First-principles data

Q: What does r²SCAN give for NaRh2Al in Fm-3m?
A: The volume is 14.2 Å³ per atom.

Task: estimate the r²SCAN result for CsHf2N3 in No. 164.
Answer: net spin moment 0.00 μB/atom

Task: estimate the r2SCAN+rVV10 result for Mg2Be3Te5 in P21.
Answer: elastic shear modulus 25 GPa and modulus of elasticity 64 GPa

Task: estimate the r²SCAN result for a Ba3Sr9Bi4Br12(10-14) slab in No. 166.
Answer: surface energy per unit area 0.26 J m⁻²

Q: What does r²SCAN give for Li6SrPb2O6 in No. 148?
A: The heat of formation is -1.82 eV atom⁻¹.

Task: estimate the r²SCAN result for Lu3ScO6 in R-3.
Answer: elastic shear modulus 78 GPa and modulus of elasticity 203 GPa

Q: What does r²SCAN give for the (210) surface of Ba2CdSeO6 in Fm-3m?
A: The surface energy per unit area is 0.99 J m⁻².

Task: estimate the HSE06+D3 result for Cu2ClF3 in Cmc21.
Answer: net spin moment 0.00 μB/atom

Q: What does HSE06 give for PtMo2O8 in P-3?
A: The volume is 16.4 Å³ per atom.

Q: What does r²SCAN give for In36GaBi35O in No. 8?
A: The volume is 31.3 Å³ per atom.

Q: What does r2SCAN+rVV10 give for YB3O6 in No. 14?
A: The density ρ is 3.80 g/cm^3, the E_compound − E_competing phases is 5 meV per atom and the crystal binding energy relative to isolated atoms is 7.05 eV atom⁻¹.

Q: What does r²SCAN give for CuTi3S6 in No. 160 (remark: the magnetic order is undecided)?
A: The highest magnetic moment on any atom is 0.72 μB, the magnetization is 0.06 T, the absolute spin polarisation at the Fermi level is 68 % and the energy by which FM order is favored over the best competing order is 0.0 meV per magnetic atom.

Task: estimate the GGA-PBEsol result for Li5Nb8O16 in No. 164.
Answer: density ρ 5.53 g/cm^3, E_compound − E_competing phases 61 meV per atom and N(EF) 0.28 per eV per atom

Task: estimate the r2SCAN+rVV10 result for Ir4As3Se5 in No. 146 (remark: the magnetic order is undecided).
Answer: net spin moment 0.01 μB/atom

Q: What does RPBE give for a TiWC2(01-12) slab in No. 160?
A: The ΔE_O (RPBE) is -1.51 eV.

Task: estimate the r²SCAN result for SrBeF4 in No. 14.
Answer: heat of formation -3.93 eV atom⁻¹

Task: estimate the r²SCAN result for Nb3Pt3Au2 in No. 86.
Answer: heat of formation -0.41 eV atom⁻¹

Q: What does r²SCAN give for Zr3O3N2 in No. 2?
A: The elastic shear modulus is 64 GPa and the modulus of elasticity is 169 GPa.

Q: What does a fit to the RPA's screening (on r2SCAN's bands) give for CdGa2O4 spinel?
A: The inverse screening length μ is 1.43 Å⁻¹.

Q: What does r2SCAN+rVV10 give for Mo2Te3Se in No. 187?
A: The heat of formation is -0.40 eV atom⁻¹.

Q: What does r²SCAN give for a wurtzite MgTe(10-10) slab in No. 186?
A: The IP is 6.08 eV.

Task: estimate the r²SCAN result for Nb4AlC3 MAX phase.
Answer: heat of formation -0.65 eV atom⁻¹

Task: estimate the r²SCAN result for KBa5BiZn3Ge5O21 in No. 3.
Answer: density ρ 5.09 g/cm^3, E_compound − E_competing phases 44 meV per atom and crystal binding energy relative to isolated atoms 4.85 eV atom⁻¹

Q: What does r2SCAN+rVV10 give for GaS in No. 12?
A: The volume is 21.8 Å³ per atom.
Experimentally, GaS (P63/mmc) has a volume of 21.57 Å³/atom (diffraction).